Computed values

We ran r2SCAN meta-GGA on Ti$_{2}$ZnSb$_{3}$ in P-4m2, No. 115 and found that its energy above the convex hull of competing phases is 40 meV atom⁻¹ and its density of states at the Fermi level is 0.53 per eV per atom.

We ran r2SCAN meta-GGA on Zr$_{3}$InN in Pm-3m, No. 221 and found that its theoretical density is 7.29 g/cm3, its energy above the convex hull of competing phases is 98 meV atom⁻¹, its E$_{coh}$ is 5.81 eV per atom and its density of states at the Fermi level is 0.81 per eV per atom.

When CsRhCuAs2 in I-4m2 is calculated with r2SCAN meta-GGA, the theoretical density is 6.12 g/cm3, the energy above the convex hull of competing phases is 102 meV atom⁻¹, the E$_{coh}$ is 3.57 eV per atom and the density of states at the Fermi level is 0.55 per eV per atom.

When Bi$_{2}$Al$_{4}$O$_{9}$ in Pbam, No. 55 is calculated with r2SCAN meta-GGA, the atomic volume is 11.9 Å³ per atom. Measurements on Bi2Al4O9 (Pbam) find a volume of 11.91 Å³/atom (300 K, diffraction).

We ran LAK on BaCdSe2 in Pnma and found that its formation enthalpy is -1.55 eV per atom.

When Ca$_{2}$La$_{2}$NiO$_{7}$ in C2, No. 5 is calculated with r2SCAN meta-GGA, the theoretical density is 5.68 g/cm3, the energy above the convex hull of competing phases is 11 meV atom⁻¹ and the E$_{coh}$ is 5.92 eV per atom.

When the (110) NiPtAl$_{2}$ surface in Fm-3m, No. 225 (ISPIN = 1) is calculated with r2SCAN meta-GGA, the WF is 4.83 eV.

When InSi18As6 in P1 is calculated with r2SCAN meta-GGA, the atomic volume is 21.3 Å³ per atom.

We ran r2SCAN meta-GGA on TlGa$_{2}$AlAs$_{4}$ in I-4, No. 82 and found that its formation enthalpy is -0.35 eV per atom.

When BaPbS$_{2}$ in Amm2, No. 38 is calculated with r2SCAN+rVV10, without spin-orbit coupling, over all directions, the average electron effective mass is 0.47 m_e.

When K$_{2}$Ni$_{9}$In$_{7}$Sb$_{4}$ in R-3m, No. 166 is calculated with r2SCAN+rVV10, the shear modulus is 22 GPa and the Young's modulus is 58 GPa.

We ran r2SCAN meta-GGA on CsZnPH$_{4}$Br$_{4}$ in P2$_{1}$/c, No. 14 and found that its bulk modulus B$_{0}$ is 12 GPa.

We ran HSE06 hybrid DFT on Nd$_{4}$TeSe$_{5}$ in I-4, No. 82 (remark: 4f levels left out) and found that its calculated lowest direct bandgap is 1.72 eV.

We ran DFT (PBEsol) on Rh$_{2}$TlAs$_{2}$ in I4/mmm, No. 139 and found that its shear modulus is 27 GPa and its Young's modulus is 70 GPa.

We ran r2SCAN meta-GGA on the (11-20) surface of Zr6Ru6OsAl in R-3 and found that its surface energy is 2.56 J/m^2.

When Sn12Ge11TeO48 in P1 is calculated with B3LYP, the calculated lowest direct bandgap is 2.37 eV, the calculated SOC-corrected band gap is 1.83 eV, the theoretical density is 6.47 g/cm3 and the energy above the convex hull of competing phases is 95 meV atom⁻¹.